DFT results

We ran r²SCAN on SnHfO4 (No. 65) (remark: no self-trapped carrier was found) and found that its stabilization energy due to electron self-trapping is 0.00 eV and its self-trapping energy E_ST of an electron polaron on a metal or metalloid atom is 0.00 eV.

When Pb2Rb2Te3 (No. 15) is calculated with HSE, the theoretical direct band gap is 1.13 eV.

As measured, Li3ScB2O6 (P21/c) has a volume of 9.69 Å³/atom (293 K, diffraction). We ran SCAN on Li3ScB2O6 (No. 14) and found that its volume per atom is 10 Å³ per atom.

When the zinc interstitial (Zn_i) in CaNiVO9P2 (No. 62) is calculated with r2SCAN+U, the binding energy of a single interstitial Zn atom is -0.88 eV, the insertion voltage V_ins (one Zn atom added) is -0.44 V, the effective volume of one added zinc atom is 20.6 Å3 and the M_tot(host cell + one Zn atom) − M_tot(host cell) is 0.00 μ_B.

We ran r²SCAN on In2ZnAg2S5 (No. 122) and found that its bulk modulus K is 63 GPa.

When BiInO2 (P63/mmc) is calculated with r²SCAN, the density is 8.81 g/cm³, the energy relative to competing phases is 67 meV per atom, the E_coh is 3.95 eV/atom and the Fermi-level density of states is 0.13 per eV per atom.

We ran r²SCAN on the (021) surface of SrCaInN (Cmcm) and found that its vacuum work function is 3.2 eV.

We ran r2SCAN+rVV10 on PaSr2O4 (No. 55) and found that its magnetic moment is 0.0 μB/atom.

When Bi16Al31FeP16 (No. 5) is calculated with r2SCAN+rVV10, the maximum local moment m_max is 3.39 μ_B, the magnetisation μ_0M is 0.00 T and the E(lowest non-FM order) − E(FM) is -7 meV per magnetic atom.

We ran r²SCAN on K2Sn(SeO4)2 (R-3m) and found that its volume per atom is 15 Å³ per atom.

When InCdSbTe (No. 25) is calculated with r2SCAN+rVV10, the density is 5.66 g/cm³ and the E_coh is 2.61 eV/atom.

We ran r²SCAN on AgSbSe (No. 62) and found that its volume per atom is 30 Å³ per atom.

We ran LDA on the V2Ta Laves phase(110) surface (No. 227) and found that its specific surface energy is 3.1 J/m^2.

We ran r²SCAN on TaCu2LaBa2O8 (No. 123) and found that its density is 7.41 g/cm³, its energy relative to competing phases is -21 meV per atom and its E_coh is 5.97 eV/atom.

When CuSbS (No. 62) is calculated with HSE, the Heyd–Scuseria–Ernzerhof (HSE06) bulk modulus B is 55 GPa, the modulus of rigidity from HSE06 is 26 GPa and the E (HSE06) is 67 GPa.

We ran r2SCAN+rVV10 on CdAg2SiTe2Se2 (No. 1) and found that its shear modulus is 11 GPa and its Young's modulus is 30 GPa.

When HgCu2SiTe4 (stannite, I-42m) is measured, the density is 6.551 g/cm³ (300 K, X-ray). We ran r2SCAN+rVV10 on HgCu2SiTe4 (No. 82) and found that its density is 6.51 g/cm³, its energy relative to competing phases is 19 meV per atom and its E_coh is 3.09 eV/atom.

When In2CdSiAs4 (No. 121) is calculated with r2SCAN+rVV10, the elongation ratio of the Wulff shape is 1, the equilibrium crystal shape (ECS) flatness is 1.03, the Wulff area fraction of the main facet family is 63 %, the area-weighted mean surface energy from the Wulff construction is 0.741 J/m^2, the formation energy of a 5 nm nanoparticle is -0.114 eV/atom and the Wulff shape sphericity Ψ is 0.92.

When the In2AgAsS2(13-3) surface (No. 9) is calculated with r2SCAN+rVV10, the specific surface energy is 0.6 J/m^2.

When a neutral copper monovacancy (VCu) in Cu3CaSe3 (No. 148) is calculated with r²SCAN, the ΔM_tot per vacancy is 0.00 μ_B.

When the MoW7(310) surface (No. 229) is calculated with r²SCAN, the specific surface energy is 4.0 J/m^2.

When U3K2Te4O18 (No. 2) is calculated with r2SCAN+rVV10, the bulk modulus K is 49 GPa.

When Cu2AgAsTe4 (No. 121) is calculated with HSE, the volume per atom is 28 Å³ per atom.

We ran r2SCAN+rVV10 on Ag2Cd2SnSe5 (C2/m) and found that its shear modulus is 29 GPa and its Young's modulus is 78 GPa.

When the sodium interstitial (Na_i) in Zn2HgMgS4 (No. 121) is calculated with r2SCAN, against HSE06's band edges, the depth of the donor charge transition level from the CBM is 0.35 eV and the ionisation energy of the defect's deepest level with respect to the closer band edge is 0.35 eV.

When Mn3Zn2O8 (No. 212) is calculated with r²SCAN, the volume per atom is 10 Å³ per atom.

When B32AsN31 (No. 44) is calculated with HSE06+D3, the E_form is -1.2 eV/atom.

As measured, Rb2Sb4S7 (P21/c) has a volume of 28.39 Å³/atom (diffraction). We ran r²SCAN on Rb2Sb4S7 (No. 14) and found that its volume per atom is 29 Å³ per atom.

When the (210) surface of ScNbP (Pnma) is calculated with r²SCAN, the specific surface energy is 1.8 J/m^2.

We ran r2SCANh on Zn2Si2SbAs3 (No. 5) and found that its magnetic moment is 0.0 μB/atom.

When W23IrN48 (No. 21) is calculated with r²SCAN (remark: the magnetic order is undecided), the maximum local moment m_max is 0.14 μ_B, the magnetisation μ_0M is 0.01 T, the magnitude of the spin polarisation P at the Fermi energy is 63 % and the E(lowest non-FM order) − E(FM) is 0.0 meV per magnetic atom.

We ran the study of doping limits (r2SCAN, against HSE06's band edges) on Zn2HfO4 (C2/m) and found that its n-type doping limit (E_CBM − E_F) is 0.37 eV and its E_F − E_V at the p-type doping limit is 1.40 eV.